Formula & Space group & Case & Method & Remark & Result & expt. \\
\hline
Sc3Au2Zn & P4/mmm & - & GGA-PBEsol & - & E_f -0.69 eV atom⁻¹ & - \\
Ga4AlAsSb4 & R3m & - & r²SCAN & - & frequency of the lowest Γ-point optical mode (negative values denote imaginary frequencies) 36.05 cm^-1; mean κ_lat (T = 300 K) 20.25 W/m-K; lattice thermal conductivity perpendicular to the c axis at 300 K 22.18 W/m-K; directionally averaged lattice thermal conductivity at 300 K without isotope scattering 20.64 W/m-K & - \\
CsBeAs & C2/m & - & r²SCAN & - & theoretical E_g 1.87 eV & - \\
La4Cd3Ga & R-3m & at the lattice parameters of La4Zn3Ga & r²SCAN & - & theoretical E_g 0.00 eV & - \\
Pb6GeSn5 & P3m1 & - & r²SCAN & - & near-Fermi-level density of states (DOS, window half-width ≈ 0.4 eV) 0.223 states/eV per atom & - \\
NiPt2Ag3Bi6 & R-3 & - & GGA-PBEsol & - & bulk elastic modulus 86 GPa & - \\
CuAlSeS & Pm & - & r2SCAN+D4 & - & V/N 23.8 Å³/atom & - \\
B4P2BiSb & P-4m2 & - & PET-OMAD-S (machine-learned potential) & - & E_f 0.22 eV atom⁻¹ & - \\
Ti2S2SeTe & P3m1 & - & GGA-PBEsol & - & near-Fermi-level density of states (DOS, window half-width ≈ 0.2 eV) 0.378 states/eV per atom & - \\
HfSe2 & R-3m & +3% isotropic strain within the (0001) plane & Hartree-Fock & - & theoretical E_g 7.13 eV & unstrained HfSe2 (CdI2-type layered hexagonal, P-3m1): band gap 1.22 eV (single crystal, 300 K, optical absorption) \\
Ba2As & I4/mmm & -1.5% isotropic strain within the (100) plane & DFT-LDA & - & near-Fermi-level density of states (DOS, window half-width ≈ 0.2 eV) 0.621 states/eV per atom & - \\
CsLaS2 & P63/mmc & - & r²SCAN & without LO-TO splitting & maximum zone-center phonon frequency (no LO-TO splitting) 267 cm^-1 & - \\
Ba2GeO4 & Ama2 & on the lattice of Sr2GeO4 & GGA-PBEsol & - & low-frequency dielectric constant 11.4 & - \\
YIrGa5 & P4/mmm & - & GGA-PBEsol & - & bulk elastic modulus 102 GPa & - \\
La2CCl2 & P-3m1 & - & HSE06+D3(BJ) & without LO-TO splitting & maximum zone-center phonon frequency (no LO-TO splitting) 464 cm^-1 & - \\
TaNbCo2Ge2 & P-4m2 & - & r²SCAN & - & ⟨ε_∞⟩ 19.29; n_∞ (orientational average) 4.392 & - \\